Calculated properties

Task: estimate the HSE06 result for Ruddlesden–Popper Sr3Ti2O7 ((001) in-plane biaxial strain of +1.6%, no out-of-plane cell relaxation).
Answer: theoretical Eg 3.33 eV
Experimentally, unstrained Sr3Ti2O7 (layered perovskite, I4/mmm) has a band gap of 3.2 eV.

Q: What does r2SCAN+rVV10 give for CaTlSCl [R3m]?
A: The V/N is 27.5 A^3/atom.

Q: What does LDA give for Ta4CoCuAl4 [Amm2] (remark: doubtful: it includes the strain energy of another functional's geometry)?
A: The formation energy from the elements is -0.23 eV atom⁻¹.

Q: What does HSE06 give for ordered Sr0.5Ca0.5Al2O4 [No. 6]?
A: The formation energy from the elements is -3.13 eV atom⁻¹.

Task: estimate the r2SCAN+rVV10 result for Sn2Se [No. 63] (external pressure of 2 GPa).
Answer: lowest zone-centre optic mode frequency (negative when imaginary) -30.15 cm^-1

Task: estimate the BEEF-vdW result for Fe3Ge [Pm-3m] (-1% uniaxial strain along [111]).
Answer: average DOS within approximately ±0.2 eV of the Fermi level 0.799 states/eV per atom, Fermi velocity averaged over the Fermi surface 2.648 10⁵ m/s, degree of spin polarisation around EF -37.44 %, maximum local spin moment 2.238 μ_B, energy relative to the unstrained structure 0.994 meV/atom and uniaxial tensile stress (negative in compression) -2.640 GPa
As measured, unstrained Fe3Ge (Pm-3m) has an ordered moment of 2.2 μB (for Fe, magnetization and Mossbauer spectroscopy).

Q: What does RPA@r2SCAN give for rocksalt BaO [No. 225]?
A: The formation energy from the elements is -2.81 eV atom⁻¹.
As measured, it has a formation enthalpy of -133.5 kcal/mol (298 K).

Task: estimate the PBEsol result for Sc2In2AlN5 [R-3m] (at 4.5 GPa).
Answer: theoretical direct band gap 1.897 eV

Task: estimate the HSE06 result for BaSrTa2O6 [P4/mmm] (+2.4% shear strain between [001] and [110]).
Answer: theoretical Eg 0.00 eV

Q: What does r2SCAN+D3(BJ)-ATM give for Na3AlP2 [Ibam]?
A: The largest normal-mode wavenumber at the simulation cell's Brillouin-zone center is 415.1 cm^-1.

Q: What does TPSSh give for ordered Ga0.8Al0.2Sb0.8As0.2 [No. 44]?
A: The theoretical direct band gap is 0.788 eV.

Q: What does PET-OMat-S (machine-learned potential) give for ordered Ba0.5Ca0.5AgTeF [No. 99]?
A: The V/N is 23.6 A^3/atom.

Task: estimate the HSE06 result for Y3SeP2 [No. 71].
Answer: theoretical Eg 0.00 eV

Q: What does r2SCAN give for TiNbZn2 [No. 123] (+1% [100] uniaxial strain)?
A: The lowest zone-centre optic mode frequency (negative when imaginary) is 149.6 cm^-1.

Q: What does LDA give for Ta [Im-3m]?
A: The V/N is 17.2 A^3/atom.
As measured, Ta (Im-3m) has a volume of 18.06 Å³/atom (diffraction).

Task: estimate the r2SCAN result for ordered Ba0.5Ca0.5As [No. 187] (+2% [1-100] uniaxial strain).
Answer: V/N 31.8 A^3/atom

Q: What does r2SCAN+SOC give for Ti4AuInN2 [No. 187] (remark: doubtful: it includes the strain energy of another functional's geometry)?
A: The formation energy from the elements is -1.23 eV atom⁻¹.

Q: What does r2SCAN give for TiSn3Se8 [No. 10]?
A: The average DOS within approximately ±0.4 eV of the Fermi level is 0.250 states/eV per atom.

Q: What does PET-OMAD-S (machine-learned potential) give for CaGa2Se2Te2 [Cccm] (remark: without LO-TO splitting)?
A: The highest Γ-point phonon frequency is 257 cm^-1.

Q: What does vdW-DF-cx give for Ba2AlTaO6 [No. 225]?
A: The hole eff. mass (directional harmonic avg.) is 1.143 m_0, the Hill shear modulus is 113.3 GPa, the aggregate Young's modulus Y (VRH) is 279.4 GPa, the elastic stiffness constant C11 is 287.7 GPa and the elastic stiffness constant C12 is 118.2 GPa.

Task: estimate the rVV10 result for Cd3Sb2S4Te2 [No. 166].
Answer: hole eff. mass (directional harmonic avg.) 0.592 m_0, Hill shear modulus 21.91 GPa, aggregate Young's modulus Y (VRH) 56.75 GPa, elastic stiffness constant C11 90.40 GPa and elastic stiffness constant C12 35.37 GPa

Task: estimate the GW (G0W0 from r2SCAN) result for MgGa4As4Se [No. 160] (fixed MgAl4As4Se cell).
Answer: theoretical direct band gap 1.366 eV

Task: estimate the SOGGA result for Ta2CN [No. 38].
Answer: formation energy from the elements -0.80 eV atom⁻¹

Task: estimate the r2SCAN result for ScCuPb [No. 216] (remark: without LO-TO splitting).
Answer: highest Γ-point phonon frequency 212 cm^-1